DFT results

At the DFT-PBEsol level, Al3CaFe2 (space group P4/mmm) (in the CaRu2Al3 lattice) shows a wavenumber of the lowest-lying optical phonon at the Brillouin zone centre (negative if imaginary) of 126.9 1/cm. According to DFT-HSE06, CdHg2S4Zn (space group R3m) has a calculated E_gap of 1.24 eV. According to DFT-PBEsol, Ga5Sr (space group P6/mmm) has a single-crystal elastic constant C33 of 79.30 GPa, a single-crystal elastic constant C44 of 27.80 GPa, a direction-averaged Drude plasma frequency of 6.842 eV, a basal-plane Drude plasma energy ħω_p of 7.791 eV, an ωp ∥ c of 4.366 eV and a direction-averaged resistivity scaling figure of merit (ρ0λ) of 10.26 10⁻¹⁶ Ω m². At the vdW-DF-C09 level, Zr4IrGa (space group I422) shows an average volume per atom of 19.5 Å³/atom. At the AM05 level, VFe (space group Pm-3m) shows a N(E) within ~0.2 eV of EF of 1.398 states/eV per atom, a mean magnitude of the group velocity on the Fermi surface of 2.712 10⁵ m/s, a near-EF spin polarization of 59.60 % and a maximum site-projected spin moment of 0.881 Bohr magnetons. As measured, it has an ordered moment of 0.91 μB (for Fe, ordered alloy, average Fe moment). At the PET-OMat-S (machine-learned potential) level, epsilon-Ti2N (space group P42/mnm) (-1.5% uniaxial strain along [110]) shows an average volume per atom of 12.3 Å³/atom. Measurements on unstrained Ti2N (P42/mnm) find a volume of 12.37 Å³/atom (diffraction). According to DFT-PBEsol, Na6OTe2 (space group P-3m1) has an average volume per atom of 23.1 Å³/atom. At the rVV10 level, MoS2Te2Ti (space group P3m1) shows a formation energy from the elements of -0.72 eV per atom. At the LAK level, Pd5Sn (space group C2/m) (remark: doubtful: it includes the strain energy of another functional's geometry) shows a formation energy from the elements of -0.26 eV per atom. At the HSE06+D3 level, SSe3SnZr (space group P3m1) shows a calculated E_gap of 1.34 eV. According to vdW-DF, Al3NbNi2 (space group P4/mmm) has a N(E) within ~0.2 eV of EF of 0.433 states/eV per atom. According to DFT (LDA), K3YNb2O8 (space group P-3m1) has a calculated direct band gap of 4.323 eV. At the DFT-PBEsol level, Cl3IInNaRb2 (space group Pm) shows a formation energy from the elements of -1.53 eV per atom. At the PBEsol+SOC level, AuIn (space group Pm-3m) shows a N(E) within ~0.2 eV of EF of 0.431 states/eV per atom. According to DFT-PBEsol, BiCu3S4 (space group P-43m) has an average volume per atom of 19.7 Å³/atom. At the DFT-r2SCAN level, Al2AsIn3Sb4 (space group R3m) (2 GPa) (remark: doubtful: the gap is so narrow that the bands may be crossed or inverted) shows a calculated direct band gap of 0.097 eV.